Calculated properties

[WC] D019 Fe3Ga: near-Fermi-level density of states (DOS, window half-width ≈ 0.4 eV) = 0.816 states/eV per atom, spin polarisation near the Fermi level = -15.70 %, largest on-site spin moment = 2.258 μB [experimental value: Fe3Ga (Fm-3m): ordered moment 1.5 μB (for Fe, 298 K, site A)]
[r2SCAN+rVV10] LaNiO6I (space group P312), (11-20) surface, 7.8 Å film (remark: doubtful: it includes the strain energy of another functional's geometry): surface energy γ = 1.38 J/m2
[HSE06] Li2NiO2 (space group P-3m1), (0001) surface, 4.9 Å film: electron affinity = 0.93 eV
[r2SCAN] TaPt2, (001) surface slab, about 10 Å thick: near-Fermi-level density of states (DOS, window half-width ≈ 0.2 eV) = 0.522 states/eV per atom
[r2SCAN+D3(BJ)] orthorhombic Ti2Sn (space group Cmcm): near-Fermi-level density of states (DOS, window half-width ≈ 0.2 eV) = 1.082 states/eV per atom
[PET-OMAD-S (machine-learned potential)] hexagonal CaMgIn (space group P-62m): cell volume per atom = 26.6 Å3/atom
[HSE06] K5F4Cl (space group R-3m), neutral Cl vacancy, 40-atom cell, from the pure elements (remark: doubtful: it includes the strain energy of another functional's geometry): defect formation energy = 4.57 eV
[r2SCAN+rVV10] tetragonal PtPb2 (space group I4/mcm), Bi substitutional on Pb (BiPb), 1 in 16: near-Fermi-level density of states (DOS, window half-width ≈ 0.4 eV) = 0.451 states/eV per atom
[r2SCAN+rVV10] KGaSe2 (space group C2/c), (001) surface, 21.4 Å film: surface energy γ = 0.44 J/m2
[MVS] orthorhombic YTaN2 (space group Pnma): theoretical band gap Eg = 0.00 eV
[r2SCAN] SnSb3Te6, Se substitutional on Te (SeTe) (site 3 of 6) in a sheet, 1 in 12: near-Fermi-level density of states (DOS, window half-width ≈ 0.4 eV) = 0.344 states/eV per atom
[r2SCAN+D3(BJ)-ATM] tetragonal PdCuZn2 (space group P4/mmm), Ag substitutional on Pd (AgPd), 1 in 8: near-Fermi-level density of states (DOS, window half-width ≈ 0.4 eV) = 0.299 states/eV per atom
[HSE06] HfTa3C2 (space group P63/mmc), neutral H interstitial, 48-atom cell: near-Fermi-level density of states (DOS, window half-width ≈ 0.4 eV) = 0.412 states/eV per atom
[r2SCAN+rVV10] AlB2-type CrB2 (space group P6/mmm), (11-20)-oriented surface, 5.9 Å film: near-Fermi-level density of states (DOS, window half-width ≈ 0.2 eV) = 0.294 states/eV per atom, spin polarisation near the Fermi level = -26.52 %, largest on-site spin moment = 0.975 μB
[r2SCAN] rhombohedral YSiO (space group R-3m): a-axis length = 3.783 Å, c = 25.00 Å, ρ = 4.276 g/cm3, mean NN distance = 2.299 Å, minimum interatomic distance = 2.252 Å
[r2SCAN] gamma-MoC (space group P-6m2), Rh substituting for Mo, 1 in 18: energy of substitution = 1.89 eV
[r2SCAN] tetragonal EuGa2Al2 (space group I4/mmm), (100)-oriented surface, 8.4 Å film: spin polarisation near the Fermi level = 48.48 %, largest on-site spin moment = 7.009 μB
[HSE06] tetragonal Cu2MoSe4 (space group I-42m), W substitutional on Mo (WMo), 1 in 5: theoretical widest gap in the density of states around EF = 1.588 eV, theoretical gap between the highest occupied and lowest unoccupied levels = 1.588 eV
[PBEsol] tetragonal Fe6Co4PdNi (space group P4mm): a-axis length = 2.724 Å, c = 18.39 Å
[r2SCAN+rVV10] BiSe2 (space group C2/m) (remark: doubtful: it includes the strain energy of another functional's geometry): enthalpy of formation = -0.35 eV per atom
[r2SCAN] trigonal LiIO3 (space group P3): theoretical widest gap in the density of states around EF = 4.195 eV, theoretical gap between the highest occupied and lowest unoccupied levels = 4.195 eV [experimental value: LiIO3 (P63): band gap 4.37 eV (room-temperature experimental gap)]
[r2SCAN] monoclinic Ba5SnS6 (space group C2/m), (010)-oriented surface, 19.9 Å film: electron affinity = 1.05 eV
[r2SCAN] rhombohedral NbWTi2C4 (space group R-3m), neutral Nb vacancy (VNb), 32-atom cell, from the pure elements: defect formation energy = 6.11 eV
[EAM (force field)] tetragonal Cu4Pd2Co8NiPt (space group I4/mmm) (remark: doubtful: it relaxed to a cell whose proportions differ from the given one's by over 8%): Hill shear modulus = 55.94 GPa, E_VRH = 150.6 GPa, highest phonon frequency at q = 0 for the cell used in the calculation = 289.1 1/cm, excess enthalpy over a mechanical mixture of P4/mmm Cu2PdCo4Ni and P4/mmm Cu2PdCo4Pt = 0.702 meV/atom, ν_VRH = 0.346, isotropic aggregate VP = 4.786 km/s
[LDA] cubic TiRuIrAl (space group F-43m), (110)-oriented surface, 6.4 Å film (remark: doubtful: it includes the strain energy of another functional's geometry): surface energy γ = 2.89 J/m2
[HSE06] tetragonal CsO4Br (space group I41/amd), (001)-oriented surface, 18.5 Å film: theoretical band gap Eg = 5.85 eV
[r2SCAN] beta-Nb2C (space group P-31m), La substitutional on Nb (LaNb), 5.56% La: a-axis length = 5.497 Å, c = 4.996 Å, average nearest-neighbor distance at the 3-coordinate dopant site = 2.476 Å, volume change per atom = 3.281 %
[PBEsol] Ni2SiO4 spinel, N substitutional on O (NO), 1 in 16: M_tot per cell = 15 μB, largest on-site spin moment = 1.572 μB
[PBEsol] tetragonal MnFeAl2 (space group I-4m2), Zn substitutional on Al (ZnAl) (site 2 of 2), 1 in 18: energy of substitution = 0.65 eV
[LDA] TaV2 Laves phase (space group Fd-3m), In substitutional on Ta (In(Ta)), 1 in 8: near-Fermi-level density of states (DOS, window half-width ≈ 0.4 eV) = 1.076 states/eV per atom
[PBEsol] Ti5C4N (space group Immm): theoretical band gap Eg = 0.00 eV
[PBEsol] hexagonal Sr2Au3Al6 (space group P-62m), (10-10)-oriented surface, 20.6 Å film: E_vac − EF = 3.28 eV